Computed values

SnS$_2$ (Fd$\bar{3}$m), +1% equibiaxial strain in (001), other strain components zero by DFT (PBE) (remark: doubtful) → ⟨ε$_∞$⟩ 6.963 [expt.: unstrained SnS2 (P-3m1): electronic permittivity 5.7 (along c, infrared reflectivity)]
Mg$_3$As$_2$ (Pn$\bar{3}$m), same cell size and shape as Mg$_3$P$_2$ by DFT (PBE) (remark: doubtful) → ⟨ε$_∞$⟩ 9.115, n$_{avg}$ (long-wavelength limit, mean over directions) 3.019
In2AlP3 (Imm2) by DFT (PBEsol) (remark: doubtful) → ⟨ε$_∞$⟩ 10.02
ordered Al$_{0.5}$Ga$_{0.5}$As (P$\bar{4}$m2), +1.6% equibiaxial strain in (001) by DFT (PBEsol) (remark: doubtful) → ⟨ε$_∞$⟩ 12.05, n$_{avg}$ (long-wavelength limit, mean over directions) 3.472
ordered In$_{0.5}$Al$_{0.5}$N (P3m1), -3% axial strain in the [0001] direction by DFT (PBEsol) (remark: doubtful) → ⟨ε$_∞$⟩ 6.116
zinc-blende SiC, P = 2 GPa by PBEsol+D3(BJ) → ⟨ε$_∞$⟩ 6.976, n$_{avg}$ (long-wavelength limit, mean over directions) 2.641, refractive index difference n$_e$ − n$_o$ 0.000 [expt.: SiC (3C, F-43m) at ambient pressure: electronic permittivity 6.38 (infrared transmission); SiC (hexagonal (synthetic moissanite), P63mc) at ambient pressure: size of the birefringence 0.043 (single crystal, at 589 nm); SiC (β, F-43m) at ambient pressure: refractive index 2.647 (at 589 nm)]
ferroelectric LiTaO$_3$ by DFT (PBEsol) → ⟨ε$_∞$⟩ 5.189, n$_{avg}$ (long-wavelength limit, mean over directions) 2.278, refractive index difference n$_e$ − n$_o$ 0.033 [expt.: electronic permittivity 4.73 (single crystal, at 500 nm, in the basal plane, square of index near 500 nm, not long-wavelength limit), refractive index 2.18 (at 633 nm, zero field), size of the birefringence 0.006 (single crystal, at 589 nm)]
K2HF (P4/mmm) by DFT (PBE) → ⟨ε$_∞$⟩ 2.349, n$_{avg}$ (long-wavelength limit, mean over directions) 1.532, refractive index difference n$_e$ − n$_o$ -0.009
Cs2O (R-3m) by DFT (PBE) (remark: doubtful) → ⟨ε$_∞$⟩ 4.607, n$_{avg}$ (long-wavelength limit, mean over directions) 2.147
stishovite (SiO2) (P42/mnm), +2.25% shear strain between [110] and [001] by DFT-LDA → ⟨ε$_∞$⟩ 3.472 [expt.: unstrained SiO2 (phase not stated): electronic permittivity 2.3 (from n squared)]
alpha-Si$_3$N$_4$, -3.6% equibiaxial strain in (0001), other strain components zero by r2SCAN meta-GGA → ⟨ε$_∞$⟩ 3.982 [expt.: unstrained Si3N4 (P63/m): electronic permittivity 4]
rock-salt NaBr (Fm-3m) by DFT (PBE) → ⟨ε$_∞$⟩ 2.844, n$_{avg}$ (long-wavelength limit, mean over directions) 1.686, refractive index difference n$_e$ − n$_o$ 0.000 [expt.: electronic permittivity 2.64 (square of refractive index), refractive index 1.6412 (B1, at 589 nm)]